Computed values

MACE-MPA-0 (machine-learned potential) gives ScIn2AlO6 in #187 a Hill-averaged shear modulus G_H of 68.87 GPa, a modulus of elasticity (Hill average) of 180.6 GPa, a second-order elastic constant C11 of 248.2 GPa, a second-order elastic constant C12 of 142.3 GPa, a second-order elastic constant C13 of 99.73 GPa and a second-order elastic constant C33 of 257.1 GPa. PBE predicts that VMnAs in P4/nmm has a net spin moment of 0.78 μB/atom. HSE06 predicts that a nanosheet of ordered NbTe0.75S0.25Se (uniaxially strained by +3.2% along a shortest lattice vector) (remark: doubtful: the step to a band edge, which was taken from another method's bands, may not hold here) has a calculated bandgap energy of 0.00 eV. PBE+U predicts that EuGeS3 in P-1 has a highest spin moment of any atom of 6.740 Bohr magnetons. MACE-MPA-0 (machine-learned potential) gives fluorite-type NiSi2 a heat of formation of -0.35 eV per atom. Experimentally, it has a formation enthalpy of -86.5 kJ/mol (298 K). PET-MAD-S 1.6 (machine-learned potential) predicts that InGaAlN3 in #156 has a Hill-averaged shear modulus G_H of 87.15 GPa, a modulus of elasticity (Hill average) of 224.3 GPa, a second-order elastic constant C11 of 298.9 GPa, a second-order elastic constant C12 of 119.3 GPa, a second-order elastic constant C13 of 98.64 GPa and a second-order elastic constant C33 of 348.9 GPa. PBEsol predicts that WC-type NbN has a lowest zone-center optical phonon frequency (negative if imaginary) of 525.9 cm-1. LDA predicts that MoSSe in #187 ([11-20] axis strained by +3%, remaining dimensions unchanged) has a calculated bandgap energy of 0.38 eV. Experiment gives MoSSe (P3m1) a band gap of 1.96 eV (film, 1 layer, 13 K, scanning tunnelling spectroscopy).